- zincblende indium monophosphide: HSE06@PBE calculated bandgap energy 1.07 eV; vs measured: band gap = 1.35 eV (300 K)
- (010)-oriented orthorhombic WTa surface [Cmmm], thickness t = 13.9 Å: DFT-PBEsol calculated bandgap energy 0.00 eV
- TiGeSi2N4O2 [P1]: GW (G₀W₀@PBE) calculated bandgap energy 4.80 eV
- monoclinic NiPdSi2 [P21]: DFT-PBE calculated bandgap energy 0.00 eV
- (110)-oriented tetragonal Pb2SSe surface [P4mm], thickness t = 15.3 Å: hybrid DFT (HSE06) calculated bandgap energy 1.14 eV; vs measured: bulk PbS0.5Se0.5 (alloy, Fm-3m): band gap = 0.33 eV (300 K)
- SiO2 [Cc], (010) surface, 4.4 Å film: DFT-PBEsol calculated bandgap energy 5.98 eV; vs measured: bulk SiO2 (quartz, P3121): band gap = 9.3 eV (single crystal, 298 K, indirect)
- GaBP2 [R3m], (11-20) surface, 3.5 Å film: DFT-PBE calculated bandgap energy 1.59 eV
- (100)-oriented orthorhombic ZnCdO2 surface [Pmn21], thickness t = 10.2 Å: DFT-PBEsol calculated bandgap energy 0.68 eV
- monoclinic AlGa2InP2As2 [Pm]: PBE0@PBE calculated bandgap energy 2.01 eV
- monoclinic AlGa2InAs2N2 [Cm]: hybrid DFT (HSE06) calculated bandgap energy 0.00 eV
- zinc monoselenide (ZnSe), slab model of the (11-20) surface, around 8 angstroms thick, outermost selenium swapped out for sulfur: DFT-PBE calculated bandgap energy 2.15 eV
- 2H ε-gallium monoselenide, 2D sheet, N = 4 layers: HSE06@PBE calculated bandgap energy 1.81 eV; vs measured: GaSe (two tetralayers, P-6m2): band gap = 3.0 eV (few layers, film, 2 layers, 77 K, STS)
- diamond cubic Si [Fd-3m], (110) surface, 9.6 Å film, hydrogen-capped: DFT-PBEsol calculated bandgap energy 0.94 eV; vs measured: bulk Si (Fd-3m): band gap = 1.11 eV (300 K)
- Y2Sc2AlInN6 [P2/m]: WC calculated bandgap energy 0.74 eV
- (010)-oriented monoclinic HfY2SiO7 surface [Cm], thickness t = 13.8 Å: HSE06@PBE calculated bandgap energy 5.49 eV
- (11-20)-oriented trigonal Y3C2Br surface [P-3m1], thickness t = 7.2 Å: DFT (LDA) calculated bandgap energy 0.42 eV